Simulation summary

In2S3 (space group No. 167) / PET-OMAD-S (machine-learned potential) / volume 22 Å³/atom; vs measured: volume = 21.83 Å³/atom (diffraction)
CV2 (space group No. 164) / DFT-r2SCAN / volume 11 Å³/atom; vs measured: CV2 (Pbcn): volume = 10.99 Å³/atom (diffraction)
zinc-blende ZnS (space group No. 216) / DFT-PBEsol / volume 19 Å³/atom; vs measured: volume = 20.51 Å³/atom (diffraction)
Al2PSb (space group No. 115), pressurized to 2 GPa / SCAN / volume 24 Å³/atom
MoP (space group No. 187), pressurized to 6 GPa / DFT-r2SCAN / volume 14 Å³/atom; vs measured: MoP (P-6m2) at ambient pressure: volume = 14.35 Å³/atom (diffraction)
MgZnO2 (space group No. 115), (100) biaxial strain, ε = +2% / CHGNet 0.3.0 (machine-learned potential) / volume 13 Å³/atom
YNiSb (space group F-43m) / PET-OMAD-S (machine-learned potential) / volume 21 Å³/atom; vs measured: volume = 20.96 Å³/atom (diffraction)
pyrite-type PdSb2 / DFT-PBE / volume 24 Å³/atom; vs measured: volume = 22.51 Å³/atom (diffraction)
diamond (C) / DFT-PBE / volume 6 Å³/atom; vs measured: volume = 5.67 Å³/atom (323 K, diffraction)
LaB6 (space group No. 221), under uniaxial strain of +2% in the [001] direction / SevenNet-0 (machine-learned potential) / volume 10 Å³/atom; vs measured: unstrained LaB6 (Pm-3m): volume = 10.26 Å³/atom (diffraction)
Sb3AlP4 (space group No. 115) / DFT-PBE / volume 27 Å³/atom
fluorite-type CuAl2 (space group No. 225) / PET-OMAD-S (machine-learned potential) / volume 16 Å³/atom; vs measured: CuAl2 (I4/mcm): volume = 14.96 Å³/atom (diffraction)
MgBeSe2 (space group No. 156) / DFT-PBEsol / volume 21 Å³/atom
BaAl4 (space group No. 139) / DFT-PBE / volume 24 Å³/atom
Al (space group No. 225) / DFT-PBE / volume 16 Å³/atom; vs measured: volume = 16.60 Å³/atom (diffraction)
BN (space group F-43m) / DFT-PBEsol / volume 6 Å³/atom; vs measured: volume = 5.91 Å³/atom (diffraction)
galena (PbS) / MACE-MPA-0 (machine-learned potential) / volume 27 Å³/atom; vs measured: volume = 26.15 Å³/atom (diffraction)
Na (space group No. 194) / DFT-PBE / volume 37 Å³/atom; vs measured: volume = 37.81 Å³/atom (5 K, diffraction)
TiMoCo6 (space group P-6m2) / DFT-PBE / volume 11 Å³/atom
L12 PtCu3 / DFT-PBEsol / volume 12 Å³/atom
B2AsSb (space group No. 115) / PET-OMat-S (machine-learned potential) / volume 16 Å³/atom
CdZnS2 (space group R3m) / Stillinger-Weber (force field) / volume 22 Å³/atom
SnPb3O8 (space group No. 71) / DFT-PBEsol / volume 14 Å³/atom
TaBe2 (space group Fd-3m) / AM05 / volume 11 Å³/atom
NbZr3N4 (space group No. 123) / DFT-r2SCAN / volume 12 Å³/atom
body-centered tetragonal In / DFT (LDA) / volume 25 Å³/atom; vs measured: volume = 25.49 Å³/atom (diffraction)
W3Ag (space group Pm-3m) / PET-MAD-S 1.6 (machine-learned potential) / volume 16 Å³/atom
B2 YAg / r2SCAN+rVV10 / volume 24 Å³/atom; vs measured: volume = 23.52 Å³/atom (diffraction)
CoB (space group No. 221) / DFT-r2SCAN / volume 7 Å³/atom; vs measured: CoB (Pnma): volume = 7.86 Å³/atom (diffraction)
SrMgO2 (space group No. 123) / PBEsol+D3(BJ) / volume 14 Å³/atom
In2GaP3 (space group P-3m1) / DFT-PBEsol / volume 19 Å³/atom
BeTe (space group F-43m), +0.8% biaxial strain in the (001) plane / PBEsol+D3 / volume 22 Å³/atom